compound; space group; system; measured; functional; remark; result
B₅N₂P₂As; No. 8; -; -; GFN1-xTB (tight binding); -; atomic volume 9.6 Å3/atom
CdSb₂S₄; No. 12; -; -; PBEsol+D3(BJ); doubtful: it includes the strain energy of another functional's geometry; formation energy -0.45 eV/atom
GaInSSe; No. 160; -; -; PET-OMat-S (machine-learned potential); -; "shear modulus (VRH average) 7.75 GPa; VRH-averaged elastic modulus E 20.90 GPa; elastic tensor component C11 64.22 GPa; elastic tensor component C12 38.47 GPa; elastic tensor component C13 10.64 GPa; elastic tensor component C33 17.79 GPa"
HfSi₂GeO₈; No. 35; -; -; GW (G₀W₀@r2SCAN); -; calculated smallest valence-to-conduction band gap at the same k-point 5.301 eV
RbYSTe; R3m; -; -; hybrid DFT (HSE06); -; softest optical mode frequency at q = 0 (negative if unstable) 67.06 cm-1
Si₅C; No. 156; pressurized to 6 GPa; -; MEAM (force field); -; softest optical mode frequency at q = 0 (negative if unstable) 146.4 cm-1
Ni₂Ga₂Sn; No. 164; -; -; DFT-PBEsol; without LO-TO splitting; maximum zone-center phonon frequency (no LO-TO splitting) 267 cm-1
MgZn₄SSe₄; No. 160; -; -; Hartree-Fock; -; calculated smallest valence-to-conduction band gap at the same k-point 9.168 eV
InAlAsSb; Pmm2; +2.4% uniaxial strain along [010]; -; HISS+SOC; -; atomic volume 28.4 Å3/atom
double perovskite barium magnesium tungstate; No. 225; -; highest zone-centre phonon = 812 cm⁻¹ (powder, Raman); DFT-PBEsol; without LO-TO splitting; maximum zone-center phonon frequency (no LO-TO splitting) 808 cm-1
NbRh₂; No. 194; -; -; SevenNet-0 (machine-learned potential); -; atomic volume 15.6 Å3/atom
Ta₂NbSb; No. 40; -; -; SevenNet-0 (machine-learned potential); -; B_0 204 GPa